First-principles data

tetragonal Pt4Ni in I4/mmm by DFT-HSE06 (remark: doubtful) => net magnetic moment μ 0.57 μB per atom
tetragonal CoIn2Ni2 in I4mm by DFT-r2SCAN => net magnetic moment μ 0.39 μB per atom
orthorhombic MnFe3Pd3Ni in Pmm2, (001) plane strained biaxially by +2.4%, remaining dimensions unchanged by DFT-PBEsol => net magnetic moment μ 1.74 μB per atom
tetragonal UCu2Ge2 in P4/nmm by DFT-r2SCAN (remark: doubtful: the cells may be in different spin or electronic states, so their differences needn't come from the stated change) => net magnetic moment μ 0.52 μB per atom [experiment: UCu2Ge2 (I4/mmm): saturation moment per atom 0.348 μB (single crystal, 2 K, SQUID magnetometry)]
orthorhombic Mg2FeO4 in Cmmm, UUD spin structure by DFT-r2SCAN => net magnetic moment μ 0.10 μB per atom
rhombohedral RuAgF6 in R-3, uniaxial strain ∥ [0001]: +1.2% by DFT-HSE06 => net magnetic moment μ 0.38 μB per atom
ErPtSb in F-43m by rMS-RPBEl => net magnetic moment μ 0.97 μB per atom
La2NiO4 in I4/mmm, +4.5% uniaxial strain along [001] by LDA+U (remark: not the ground state) => net magnetic moment μ 0.29 μB per atom
monoclinic MnBPb in P21/m, up-up-down-down spin configuration by DFT-HSE06 => net magnetic moment μ 0.00 μB per atom
tetragonal ErIrSi3 in I4mm, uniaxial strain ∥ [001]: -1.6% by DFT-PBEsol => net magnetic moment μ 0.50 μB per atom
trigonal SnTaVS6 in P-31c by HSE06+D3(BJ) => net magnetic moment μ 0.22 μB per atom
Fe5CoZn2 in Pbam by WC => net magnetic moment μ 1.78 μB per atom
monoclinic TaCoS2 in P21/c, at 6 GPa by r²SCAN+D3(BJ) => net magnetic moment μ 0.25 μB per atom
orthorhombic ScTi2NbO7 in Cmcm, in the Lu2ScNbO7 lattice by DFT-HSE06 => net magnetic moment μ 0.18 μB per atom
InMgTiCl6 in P312 by PBEsol0 => net magnetic moment μ 0.11 μB per atom
monoclinic Mn2V2Se3S3 in Pm, in the Co2V2Se3S3 lattice by DFT-PBEsol => net magnetic moment μ 0.46 μB per atom